Simulation summary

With PBE+D3(BJ), we obtain for sulfur (space group P3$_1$21, #152) a shear modulus (Hill average) of 9.31 GPa, a Young's modulus (Hill average) of 23.43 GPa, an elastic constant C11 of 13.99 GPa, an elastic constant C12 of 5.03 GPa and an elastic constant C13 of 10.98 GPa. Experimentally, S (Fddd) has a Young's modulus of 19.4 GPa. Experimentally, S (amorphous, glassy) has a shear modulus of 2.1 GPa (273 K). With DFT (LDA), we obtain for W$_2$Re$_2$S$_3$Se$_5$ (space group P3m1, #156) a density of states within about 0.4 eV of the Fermi level of 0.445 states/eV per atom. Calculations on BaSrHf₂O₆ (space group P4/mmm, #123) (+1.6% uniaxial strain along [100], other dimensions held) with DFT-PBEsol yield a calculated band gap of 3.51 eV. With PBE+D3, we obtain for Ga$_2$NP (space group P3m1, #156) ((0001)-plane biaxial strain: -3%) a calculated band gap of 0.00 eV. Calculations on LaInSc$_2$O$_6$ (space group R32, #155) with DFT-PBE yield a hole mass (harmonic mean over directions) of 0.815 m_e. Calculations on palladium sulfide (space group P6$_3$/mmc, #194) with DFT-PBEsol yield a volume of 15.7 Å³/atom. Experiment gives PdS (P42/m) a volume of 17.08 Å³/atom (diffraction). Calculations on a 2D sheet of gallium telluride with DFT-PBEsol yield an ionization energy of 5.32 eV. Calculations on TiNbRu$_2$ (space group Fm$\bar{3}$m, #225) with PET-MAD-S 1.6 (machine-learned potential) yield a shear modulus (Hill average) of 88.50 GPa, a Young's modulus (Hill average) of 226.1 GPa, an elastic constant C11 of 312.2 GPa, an elastic constant C12 of 97.74 GPa, an elastic constant C44 of 77.82 GPa and a Poisson's ratio (Hill average) of 0.277. Calculations on LiC (space group Immm, #71) ((010)-plane biaxial strain: +1%) with DFT-PBEsol yield a calculated smallest direct gap of 3.479 eV. Calculations on InB$_2$P$_3$ (space group R3, #146) with DFT-PBE yield a hole mass (harmonic mean over directions) of 0.342 m_e. Calculations on Sc$_3$GaO$_6$ (space group R32, #155) (R32 ordering, 50% unlike pairs) with DFT-PBE yield a density of 4.333 g/cm³, a mean distance to the nearest neighbour of 2.044 Å, a lattice constant a of 5.297 Å and a lattice constant c of 28.45 Å. Calculations on a 2D sheet of ZrSSe (under an in-plane biaxial strain of +0.8%) with WC (remark: doubtful) yield an electron affinity of 5.15 eV. With DFT-PBE, we obtain for rock-salt SiC (space group Fm-3m) (+3% biaxial strain in the (001) plane, other dimensions held) a density of states within about 0.2 eV of the Fermi level of 0.191 states/eV per atom, a mean Fermi velocity of 5.329 10⁵ m/s, an energy relative to the unstrained cell of 23.46 meV/atom and a mean in-plane stress, positive in tension of 14.10 GPa. With DFT-PBE, we obtain for BiSe2 (space group Pa-3) (remark: doubtful: it includes the strain energy of another functional's geometry) a formation energy of -0.13 eV/atom. With SevenNet-l3i5 (machine-learned potential), we obtain for Pb$_2$ZrNbO$_6$ (space group P4/mmm, #123) (-1.5% axial strain in the [110] direction) an energy relative to the unstrained cell of 1.384 meV/atom and a uniaxial stress, positive in tension of -2.037 GPa. With DFT-PBE, we obtain for Ba$_2$ZrTiO$_6$ (space group P4/mmm, #123) (space group Pmm2 prior to optimization) a calculated smallest direct gap of 2.308 eV. Calculations on TiVP$_2$ (space group Imm2, #44) ((010)-plane biaxial strain: +0.8%) with DFT (LDA) yield a volume of 13.9 Å³/atom. With DFT-PBE, we obtain for TlMgLaMoO$_6$ (space group F$\bar{4}$3m, #216) a formation energy of -2.29 eV/atom. Calculations on ordered SnS$_{1.5}$Se$_{0.5}$ (space group P3m1, #156) (at a pressure of 1 GPa) with GW (G0W0@PBE) yield a calculated band gap of 1.15 eV. With DFT-PBEsol, we obtain for Co$_9$Ag$_2$Cu (space group Pm, #6) (shear strain of +3% between the [100] and [010] directions) a net magnetic moment of 1.20 μB/atom. With DFT (LDA), we obtain for Ag4In7Sn (space group P-43m) a lowest optical phonon at the zone centre (negative if imaginary) of 50.86 cm⁻¹. Calculations on Ba$_2$Au$_3$Sb$_3$O$_8$ (space group R32, #155) with DFT-PBE yield a volume of 16.7 Å³/atom. With DFT (LDA), we obtain for CdCuW2O8 (space group P2) a density of states within about 0.4 eV of the Fermi level of 0.241 states/eV per atom, a spin polarisation near the Fermi level of -62.92 % and a largest spin moment on one atom of 0.597 μB. With DFT-PBEsol, we obtain for Fe3Co10Pt (space group P3m1) a net magnetic moment of 1.66 μB/atom. Calculations on CuAu-ordered In$_{0.5}$Ga$_{0.5}$Sb ((001)-plane biaxial strain: +0.5%) with DFT (LDA) (remark: without LO-TO splitting) yield a highest zone-center phonon frequency of 205 cm-1. Calculations on CuSbBr$_2$I$_2$ (space group P2/m, #10) (at a pressure of 1.5 GPa) with LDA+U (remark: doubtful) yield a mean electron effective mass of 0.35 m_e. With DFT-PBE, we obtain for goethite (HFeO2) (space group Pnma) (+0.75% biaxial strain in the (001) plane) (remark: not the ground state; doubtful) a net magnetic moment of 1.06 μB/atom. Calculations on ordered Si$_{0.875}$Ge$_{0.125}$ (space group P$\bar{4}$3m, #215) ((001)-plane biaxial strain: +1.2%) with GW (G0W0@PBE) yield a calculated band gap of 0.77 eV. Calculations on YScTa$_2$O$_8$ (space group P2, #3) (+2% axial strain in the [010] direction) with PBEsol0 (remark: doubtful: it includes the strain energy of another functional's geometry) yield an energy relative to the unstrained cell of 2.374 meV/atom. With revPBE, we obtain for Pt$_3$NiGe$_2$Si$_2$ (space group Pm, #6) (-2.4% axial strain in the [001] direction) a volume of 15.6 Å³/atom. With rSCAN, we obtain for beta-germanium telluride a volume of 26.6 Å³/atom. In experiments on it, the volume is 27.16 Å³/atom (diffraction). Calculations on zirconium dioxide (space group P4$_2$/nmc, #137) ((001)-plane biaxial strain: -1.2%) with DFT-PBEsol (remark: without LO-TO splitting) yield a highest zone-center phonon frequency of 663 cm-1. Measurements on unstrained ZrO2 (tetragonal, P42/nmc) find a highest zone-centre phonon of 648 cm⁻¹ (powder, Raman spectroscopy).